{"formula": "nickel dichloride", "case": "two-dimensional crystal, biaxial strain ε∥ = +2.4%", "xc": "DFT-PBE", "largest spin moment on one atom [μB]": 1.468, "energy relative to the unstrained cell [meV/atom]": 7.882, "mean in-plane stress, positive in tension [N/m]": 1.421}
{"formula": "Sr2ZrVO6", "sg": "P4/mmm", "case": "+3% biaxial strain in the (001) plane", "xc": "DFT-HSE06", "remark": "doubtful: the run may have ended in a false, metastable or unconverged electronic or spin state", "largest spin moment on one atom [μB]": 0.913}
{"formula": "orthorhombic Sr2Mn2O5", "sg": "No. 55", "case": "-1.5% (010) biaxial strain", "xc": "PBE+U", "remark": "not the ground state", "largest spin moment on one atom [μB]": 3.796, "experimental value": "Sr2Mn2O5 (Pbam): ordered moment 3.44 μB (for Mn, at 20 K, by neutron diffraction, on a powder)"}
{"formula": "rhombohedral BaFe2SnO6", "sg": "No. 146", "xc": "r2SCAN+rVV10", "largest spin moment on one atom [μB]": 3.965}
{"formula": "CrFeBr6", "case": "two-dimensional crystal, biaxial strain ε∥ = -0.8%", "xc": "DFT-PBEsol", "remark": "not the ground state", "largest spin moment on one atom [μB]": 3.754, "energy relative to the unstrained cell [meV/atom]": 0.665, "mean in-plane stress, positive in tension [N/m]": -0.278}
{"formula": "monoclinic VCuCl2F", "sg": "No. 12", "case": "pressure: 6 GPa", "xc": "BLYP", "largest spin moment on one atom [μB]": 2.597}
{"formula": "monoclinic dichromium pentafluoride", "sg": "No. 15", "xc": "WC", "largest spin moment on one atom [μB]": 2.922, "experimental value": "ordered moment 3.59 μB (for Cr, 2 K, neutron powder diffraction)"}
{"formula": "trigonal AlVC2", "sg": "No. 156", "case": "under uniaxial strain of -1% in the [0001] direction", "xc": "DFT-PBEsol", "largest spin moment on one atom [μB]": 0.277, "energy relative to the unstrained cell [meV/atom]": 0.845, "uniaxial stress, positive in tension [GPa]": -2.568}
{"formula": "tetragonal Mn3O2F4", "sg": "No. 136", "xc": "DFT-r2SCAN", "largest spin moment on one atom [μB]": 4.530}
{"formula": "rhombohedral NiSnI6", "sg": "No. 146", "xc": "LDA (VWN)", "largest spin moment on one atom [μB]": 1.154}
{"formula": "monoclinic CaMn5O8", "sg": "No. 5", "xc": "PBE+U", "largest spin moment on one atom [μB]": 4.570}
{"formula": "CaFe2B2O7", "sg": "R-3c", "xc": "DFT-r2SCAN", "largest spin moment on one atom [μB]": 3.990}
{"formula": "Mn2FeGaO5", "sg": "P63/mmc", "xc": "DFT-r2SCAN", "largest spin moment on one atom [μB]": 4.400}
{"formula": "orthorhombic Cr2OSI2", "sg": "No. 25", "xc": "DFT-r2SCAN", "largest spin moment on one atom [μB]": 3.107}
{"formula": "orthorhombic Rb2MnTe2", "sg": "No. 72", "xc": "DFT-PBE", "largest spin moment on one atom [μB]": 4.683}
{"formula": "hexagonal Cr4MnIn", "sg": "No. 186", "xc": "DFT-PBE", "largest spin moment on one atom [μB]": 2.510}